## MgTiCu4 (#65)
rMS-RPBEl results
calculated band gap: 0.00 eV

## AgBi3O6 (#10)
r²SCAN results
calculated band gap: 0.79 eV

## YMoN3 (#11)
HSE results
calculated band gap: 2.27 eV

## Ba3In2O6 (#139), -2% biaxial strain in the (110) plane
M08-SO results
calculated band gap: 4.31 eV
observed: unstrained Ba3In2O6 (tetragonal, I4/mmm): band gap = 2.8 eV (powder)

## ZnAs (#61), -0.8% uniaxial strain along [010]
SOGGA results
calculated band gap: 0.19 eV
observed: unstrained ZnAs (Pbca): band gap = 0.9 eV (diffuse reflectance)

## ScRuCo2C (#123)
HISS results
calculated band gap: 0.00 eV

## Zn2HgAsI3 (#6)
DFT-LDA results
calculated band gap: 0.72 eV

## TiRhCu (C2/c)
HSE results
calculated band gap: 0.00 eV

## VTe2 (#187)
HSE results
calculated band gap: 0.50 eV

## SnGe2As3 (#8)
MS1 results
calculated band gap: 0.44 eV

## La2InFeO6 (#148)
r²SCAN results
remark: not the ground state
calculated band gap: 1.49 eV

## Ca5VO6 (#12), -1% uniaxial strain along [010]
PBEsol+DMFT results
remark: not the ground state
calculated band gap: 3.25 eV